First-principles data

Formula  Symmetry  System  Method  Result  experiment
Hg(IO₃)₂ (mercury diiodate)  No. 4  -  r²SCAN  magnetization M 0.00 μB/atom  -
SrHF  P42/mmc  -  optB86b-vdW  volume 16.3 A^3/atom  -
Ti₂CN  No. 194  -  r²SCAN  magnetization M 0.00 μB/atom  -
PdNa₂Se₂  No. 36  gap: own, wavelength: 589, thickness: 500  r2SCAN with independent particles and r2SCAN's gap  high-frequency dielectric constant ε∞ in the independent-particle approximation 8.26  -
Ga₂Pt₂Lu  No. 139  -  r2SCAN, for the best-conducting or the mean polarisation  ħω_p of the lowest plasmon (most conductive polarisation or polarisation average) 15.09 eV  -
BeNiTa₄  No. 124  -  r2SCAN, from the Fermi surface  mean free-carrier plasma frequency ωpl 3.09 eV  -
SnHgCu₂S₄  No. 121  -  HSE06  calculated Eg (direct) 0.80 eV; density 5.52 g/cm³; E_hull (compound itself excluded from the hull) -19 meV per atom  band gap 0.9 eV (powder, diffuse reflectance), density 5.56 g/cm³ (tetragonal, experimental density)
CuLi₄Cl₅  No. 15  -  r2SCAN+rVV10  density 2.70 g/cm³; E_hull (compound itself excluded from the hull) 38 meV per atom; cohesive energy per atom 3.51 eV per atom  -
MoTi  No. 65  -  PBEsol with the coupling to phonons  linear specific heat coefficient 9.30 mJ/(mol K²)  -
TlRbSe  No. 62  -  r2SCAN+rVV10  volume 34.9 A^3/atom  -
RhTe2  Pnnm  -  r2SCAN+rVV10  density 8.32 g/cm³; cohesive energy per atom 4.04 eV per atom; density of states at the Fermi level 0.754 per eV per atom  RhTe2 (pyrite, Pa-3): density 8.89 g/cm³ (polycrystal, X-ray density from lattice parameter)
NaB₂N₂  No. 4  -  r2SCAN+rVV10  formation energy -1.05 eV per atom  -
Rb2AgScF6  R-3  -  r2SCAN+rVV10  density 4.35 g/cm³; E_hull (compound itself excluded from the hull) 2 meV per atom; cohesive energy per atom 4.66 eV per atom  -
IrV₂B₂  No. 65  -  r²SCAN  magnetization M 0.00 μB/atom  -
ZrNI (zirconium nitride iodide)  No. 119  -  derived from perturbation theory for the dielectric response (r2SCAN)  refractive index for light polarised along the slowest principal axis 2.53; largest principal Born effective charge of Zr 6.99 e  -
AlAuTa₆  No. 200  -  r²SCAN  density 15.53 g/cm³; E_hull (compound itself excluded from the hull) 54 meV per atom; cohesive energy per atom 6.96 eV per atom; density of states at the Fermi level 1.39 per eV per atom  -
Li₂PO₂N  No. 36  -  r²SCAN  max. k_t² 4.9 %; d33,max 5.0 pC/N; maximum longitudinal piezoelectric constant e33 0.90 C/m2; highest e31,f of a substrate-clamped film 0.61 C/m2; largest g33 over all crystal orientations 67.0 mV m/N; maximum energy harvesting figure of merit e31,f²/ε 5.2 GPa  -
PdK₃C₂  No. 162  -  r²SCAN  volume 30.4 A^3/atom  -
MgPdP  F-43m  -  r²SCAN  minimum plasma energy over polarizations 6.02 eV; solar absorptivity of a planar surface 36 %; quasi-static Q_LSPR (−ε1/ε2) at 532 nm 0.00; reflectance at 532 nm 7 %; visible light transmittance of a film 10 nm thick 86 %; polarised reflectance contrast ΔR at 532 nm 0 points  -
CdHg₂Br₂F₄  No. 164  -  G0W0 from r2SCAN  lowest direct Eg^QP (G0W0 from r2SCAN) 2.86 eV; r2SCAN-based G0W0 direct–fundamental gap difference 0.00 eV  -
PN₂H (phosphorus nitride imide)  No. 9  -  a fit to the RPA's screening (on r2SCAN's bands)  range-separation parameter 1.41 Å⁻¹  -
CrCoLi₂O₄  No. 10  -  r2SCAN+U  magnetization M 0.00 μB/atom  -
Al₂TbGe₂  No. 164  -  r²SCAN  volume 20.7 A^3/atom  volume 20.72 Å³/atom (diffraction)
ZrPtSe₄  No. 164  temperature: 300  Boltzmann equation in PET-MAD, on a structure that the potential relaxed and DFT didn't  average lattice thermal conductivity at 300 K from the Boltzmann transport equation with a machine-learned potential 19.85 W/(m K); average lattice thermal conductivity without isotope scattering at 300 K from the Boltzmann transport equation with a machine-learned interatomic potential 20.69 W/(m K); Λ at κ_cum/κL = 0.5 (MLP-based phonon BTE, 300 K) 104.3 nm  -